As measured, BiFeO3 (perovskite) has a saturation moment per atom of 0.01 μB (in a saturating field, 5 K, weak ferromagnetism of canted antiferromagnet, epitaxial film, SQUID magnetometry). At the PBEsol level, BiFeO3 [R3c] (+1% biaxial strain in the (10-10) plane) shows a total magnetic moment per atom of 0.55 Bohr magnetons per atom.

When Co (Im-3m) is measured, the saturation moment per atom is 1.41 μB (bcc). According to LDA, bcc cobalt has a total magnetic moment per atom of 1.67 Bohr magnetons per atom.

At the LDA level, a free-standing 2D crystal of VNbSe4 (remark: doubtful) shows a total magnetic moment per atom of 0.05 Bohr magnetons per atom.

According to PBEsol, Fe4PtNi3 [No. 123] (+2.25% shear deformation between [001] and [110]) has a total magnetic moment per atom of 1.59 Bohr magnetons per atom.

According to r2SCAN+rVV10, ReSSe [No. 156] (keeping the WSSe lattice) has a total magnetic moment per atom of 0.23 Bohr magnetons per atom.

According to r2SCAN, SrNiAlO4 [C2] has a total magnetic moment per atom of 0.00 Bohr magnetons per atom.

In the lab, LaCoO3 (phase not stated) shows a saturation moment per atom of 0.14 μB (film, 10 K, epitaxially strained on LSAT(111)). According to PBE, lanthanum cobaltite [No. 74] ((010)-plane biaxial strain: -3%) has a total magnetic moment per atom of 0.09 Bohr magnetons per atom.

At the PBEsol level, ZrVH3 [Cmcm] shows a total magnetic moment per atom of 0.12 Bohr magnetons per atom.

According to LDA, CsCeO2 [No. 123] (under uniaxial strain of -1% in the [001] direction) has a total magnetic moment per atom of 0.06 Bohr magnetons per atom.

At the PBE level, ZnMn2O4 [Imma] (+1% biaxial strain in the (001) plane) shows a total magnetic moment per atom of 0.29 Bohr magnetons per atom.

At the BLYP level, Fe2CoCu [Pmmm] shows a total magnetic moment per atom of 1.59 Bohr magnetons per atom.

According to r2SCAN, FeCoNi2 [No. 25] (under uniaxial strain of +0.5% in the [001] direction) has a total magnetic moment per atom of 1.52 Bohr magnetons per atom.

Experimentally, unstrained FeRh (CsCl-type, Pm-3m) has a saturation moment per atom of 1.85 μB (polycrystal, 52.0 at.% Rh; high-temperature ferromagnetic phase, extrapolated to 0 K, magnetization). At the PBEsol level, B2 iron rhodium ((001)-plane biaxial strain: -4.5%) shows a total magnetic moment per atom of 1.99 Bohr magnetons per atom.

At the PBE0 level, MnSi2O5 [No. 15] (ferromagnetic (001) planes stacked antiferromagnetically) shows a total magnetic moment per atom of 0.00 Bohr magnetons per atom.

At the r2SCAN+rVV10 level, a free-standing 2D crystal of ordered VS1.5Se0.5 shows a total magnetic moment per atom of 0.33 Bohr magnetons per atom.

At the PBEsol level, Rb2MnHgF6 [No. 225] shows a total magnetic moment per atom of 0.48 Bohr magnetons per atom.

In experiments on EuPd2 (Fd-3m), the net moment is 2.33 μB/atom (by magnetisation measurements, on a single crystal). According to PBEsol, C15 EuPd2 has a total magnetic moment per atom of 2.32 Bohr magnetons per atom.

According to PBE, Mg3TiNi2 [No. 227] has a total magnetic moment per atom of 0.00 Bohr magnetons per atom.

According to PBEsol, titanium ditelluride [No. 205] has a total magnetic moment per atom of 0.07 Bohr magnetons per atom.

At the PBEsol level, MnCoPtNi [No. 47] shows a total magnetic moment per atom of 1.09 Bohr magnetons per atom.

According to PBE, NaLiTiCoO4 [No. 8] (remark: doubtful) has a total magnetic moment per atom of 0.38 Bohr magnetons per atom.

At the LDA level, TiCl2 [P-3m1] (at 0.5 GPa) (remark: doubtful) shows a total magnetic moment per atom of 0.00 Bohr magnetons per atom.

At the r2SCAN level, Y2MnIrPb2 [P-4m2] (on the lattice of Y2MnCoPb2) shows a total magnetic moment per atom of 0.69 Bohr magnetons per atom.

At the PBEsol level, ScCo4Si [No. 187] shows a total magnetic moment per atom of 0.67 Bohr magnetons per atom.